Comparing methods with experiment: volume

### C18H8S4 (P21/c)
| source | value | notes |
|---|---|---|
| rVV10 | 11.59 Å³/atom | calculated |
| r2SCAN+D3(BJ) | 11.61 Å³/atom | calculated |
| HSE06+D3 | 12.1 Å³/atom | calculated |
| SevenNet-0+D3(BJ) (machine-learned potential) | 11.19 Å³/atom | calculated |
| experiment | 11.50 Å³/atom | 296 K, diffraction |
| experiment | 12.03 Å³/atom | 296 K, diffraction |

### C5H6ClNO5 (P-1)
| source | value | notes |
|---|---|---|
| r2SCAN+rVV10 | 9.64 Å³/atom | calculated |
| experiment | 10.56 Å³/atom | 291 K, diffraction |

### CoSiO3 (Pbca)
| source | value | notes |
|---|---|---|
| r2SCAN | 10.55 Å³/atom | calculated |
| r2SCAN+U | 10.64 Å³/atom | calculated |
| HSE06 | 10.77 Å³/atom | calculated |
| experiment | 10.62 Å³/atom | diffraction |

### L10 ZrHg (P4/mmm)
| source | value | notes |
|---|---|---|
| LDA | 19.9 Å³/atom | calculated |
| PBEsol | 20.47 Å³/atom | calculated |
| experiment | 20.65 Å³/atom | diffraction |

### AsF5 (P63/mmc)
| source | value | notes |
|---|---|---|
| r2SCAN | 14.74 Å³/atom | calculated |
| r2SCAN+D4 | 14.15 Å³/atom | calculated |
| rev-vdW-DF2 | 15.11 Å³/atom | calculated |
| PET-MAD-S 1.6+D3(BJ) (machine-learned potential) | 13.87 Å³/atom | calculated |
| r2SCAN+rVV10 | 13.72 Å³/atom | calculated |
| experiment | 15.42 Å³/atom | diffraction |

### BiSe (Fm-3m)
| source | value | notes |
|---|---|---|
| PBE | 29.24 Å³/atom | calculated |
| PBEsol | 27.84 Å³/atom | calculated |
| LDA | 27.12 Å³/atom | calculated |
| TPSS | 28.93 Å³/atom | calculated |
| r2SCAN | 28.73 Å³/atom | calculated |
| experiment | 26.87 Å³/atom | diffraction |

### Sr5Sn3 (I4/mcm)
| source | value | notes |
|---|---|---|
| PBEsol | 36.45 Å³/atom | calculated |
| PBE | 38.29 Å³/atom | calculated |
| r2SCAN | 38.07 Å³/atom | calculated |
| r2SCAN+rVV10 | 37.43 Å³/atom | calculated |
| experiment | 36.60 Å³/atom | diffraction |

### EuPdTl2 (Cmcm)
| source | value | notes |
|---|---|---|
| PBE | 25.75 Å³/atom | calculated |
| r2SCAN | 24.92 Å³/atom | calculated |
| experiment | 24.55 Å³/atom | diffraction |

### C3H4KN3O4 (C2/m)
| source | value | notes |
|---|---|---|
| r2SCAN+rVV10 | 10.06 Å³/atom | calculated |
| experiment | 10.49 Å³/atom | 150 K, diffraction |

### C12H14I6N2 (P-1)
| source | value | notes |
|---|---|---|
| r2SCAN+rVV10 | 15.13 Å³/atom | calculated |
| experiment | 16.00 Å³/atom | 296 K, diffraction |

### Cs7Fe4F15 (P21/c)
| source | value | notes |
|---|---|---|
| r2SCAN+U | 19.77 Å³/atom | calculated |
| experiment | 19.86 Å³/atom | diffraction |

### vacancy-ordered double perovskite Cs2PbCl6 (Fm-3m)
| source | value | notes |
|---|---|---|
| r2SCAN | 32.55 Å³/atom | calculated |
| PBE | 35.3 Å³/atom | calculated |
| HSE06 | 34.28 Å³/atom | calculated |
| r2SCAN+U | 32.76 Å³/atom | calculated |
| LAK | 31.7 Å³/atom | calculated |
| experiment | 31.38 Å³/atom | diffraction |

### C14H14CuN4O6 (P-1)
| source | value | notes |
|---|---|---|
| r2SCAN+rVV10 | 9.72 Å³/atom | calculated |
| experiment | 10.38 Å³/atom | 200 K, diffraction |

### (NH4)2PO3F (Pna21)
| source | value | notes |
|---|---|---|
| r2SCAN+rVV10 | 8.79 Å³/atom | calculated |
| experiment | 9.05 Å³/atom | 307 K, diffraction |
| experiment | 9.03 Å³/atom | 260 K, diffraction |
| experiment | 9.04 Å³/atom | 280 K, diffraction |

### C4H8GeO8 (P21/c)
| source | value | notes |
|---|---|---|
| r2SCAN+rVV10 | 8.55 Å³/atom | calculated |
| experiment | 9.22 Å³/atom | diffraction |

### KSr(CO3)F (P-6m2)
| source | value | notes |
|---|---|---|
| r2SCAN | 16.04 Å³/atom | calculated |
| SevenNet-l3i5 (machine-learned potential) | 16.73 Å³/atom | calculated |
| PBEsol | 15.85 Å³/atom | calculated |
| LDA | 14.87 Å³/atom | calculated |
| SevenNet-0 (machine-learned potential) | 16.68 Å³/atom | calculated |
| experiment | 16.07 Å³/atom | 293 K, diffraction |